DFT results

r2SCAN+D3(BJ) predicts that tetragonal Bi2OS2 (No. 129) (-2.25% biaxial strain parallel to (001)) has a mean atomic volume of 21.1 Å³ per atom.

EAM (force field) gives tetragonal CuMo7 (No. 123) a mean atomic volume of 15.4 Å³ per atom.

PET-MAD-S 1.6 (machine-learned potential) predicts that orthorhombic SrTaNO2 (No. 26) (-2% uniaxial deformation along [010]) has a mean atomic volume of 13.1 Å³ per atom.

rev-vdW-DF2 predicts that trigonal Ti3CrSe8 (No. 164) has a mean atomic volume of 21.1 Å³ per atom.

PBEsol gives monoclinic Ge3Si4C3 (No. 8) (P = 4 GPa) (remark: doubtful: it relaxed to a cell whose proportions differ from the given one's by over 8%) a mean atomic volume of 13.5 Å³ per atom.

SevenNet-l3i5 (machine-learned potential) predicts that Zn2SnGeO6 (R3) has a mean atomic volume of 10.9 Å³ per atom.

PBEsol gives monoclinic Li6Sr4TaNbN8 (No. 5) a mean atomic volume of 14.0 Å³ per atom.

PBEsol gives orthorhombic La2In2Ge (No. 63) a mean atomic volume of 27.7 Å³ per atom.

rev-vdW-DF2 predicts that trigonal InB7P6As2 (No. 156) has a mean atomic volume of 13.8 Å³ per atom.

MS-B86bl predicts that Hf3Cu (P4/mmm) has a mean atomic volume of 19.2 Å³ per atom.

PBEsol gives orthorhombic TiNb6In (No. 38) (P = 4.5 GPa) a mean atomic volume of 17.3 Å³ per atom.

In experiments on C2H2BClF3N (P-1) at ambient pressure, the volume is 12.98 Å³/atom (173 K, diffraction). HSE06+D3(BJ) gives triclinic C2H2BClF3N (No. 2) (P = 1.5 GPa) a mean atomic volume of 11.5 Å³ per atom.

PET-MAD-S 1.6 (machine-learned potential) predicts that tetragonal La12Pb3Al (No. 123) has a mean atomic volume of 32.9 Å³ per atom.

PBEsol gives trigonal LaPtSbO6 (No. 149) a mean atomic volume of 13.8 Å³ per atom.

SevenNet-0 (machine-learned potential) gives tetragonal La2Ni4CuSi3 (No. 115) (-1.5% biaxial strain parallel to (110)) a mean atomic volume of 16.1 Å³ per atom.

EAM (force field) gives Co5AgCu (I4mm) a mean atomic volume of 12.2 Å³ per atom.

When unstrained KNbO3 (P4mm) is measured, the volume is 12.98 Å³/atom (diffraction). PBEsol gives cubic perovskite KNbO3 (-0.5% uniaxial deformation along [001]) a mean atomic volume of 12.6 Å³ per atom.

PET-OMat-S (machine-learned potential) gives tetragonal Gd2Au2In (No. 127) a mean atomic volume of 24.7 Å³ per atom.

Experiment gives C6H8Cl4Hg2N2 (P-1) a volume of 13.95 Å³/atom (100 K, diffraction). r2SCAN+D3(BJ) predicts that C6H8Cl4Hg2N2 (P-1) has a mean atomic volume of 13.7 Å³ per atom.

As measured, C22H10Cl4N2 (P-1) at ambient pressure has a volume of 12.57 Å³/atom (174 K, diffraction). rVV10 gives triclinic C22H10Cl4N2 (No. 2) (P = 1 GPa) a mean atomic volume of 11.3 Å³ per atom.

PBEsol gives Sc8AsP5Te2 (Immm) a mean atomic volume of 19.8 Å³ per atom.

PET-MAD-S 1.6 (machine-learned potential) predicts that tetragonal Mg2AuInS4 (No. 121) has a mean atomic volume of 23.4 Å³ per atom.

HSE06 predicts that monoclinic Ba3Au2P4 (No. 12) has a mean atomic volume of 24.9 Å³ per atom.

PBEsol gives tetragonal Ta2Rh3 (No. 139) a mean atomic volume of 15.4 Å³ per atom.

PBEsol predicts that Ge5Si5C4 (R3m) (at 8 GPa) has a mean atomic volume of 13.8 Å³ per atom.

r²SCAN predicts that tetragonal Sr3W2N6 (No. 139) has a mean atomic volume of 14.9 Å³ per atom.

PET-OMat-S (machine-learned potential) gives Sr2Ag4Si3 (I-4m2) a mean atomic volume of 22.6 Å³ per atom.

PET-OMat-S (machine-learned potential) gives tetragonal PdPt4Ni3 (No. 139) (+1.5% biaxial strain parallel to (110)) a mean atomic volume of 14.1 Å³ per atom.

GAM gives tetragonal SrPbW2O8 (No. 82) a mean atomic volume of 15.7 Å³ per atom.

optB88-vdW gives orthorhombic WMoC (No. 29) (+1.6% uniaxial deformation along [001]) a mean atomic volume of 12.7 Å³ per atom.

PET-OMat-S (machine-learned potential) predicts that monoclinic ordered Ti3Te0.5S0.5 (No. 6) has a mean atomic volume of 16.9 Å³ per atom.

r²SCAN gives rhombohedral Mg3S2Se (No. 160) a mean atomic volume of 23.8 Å³ per atom.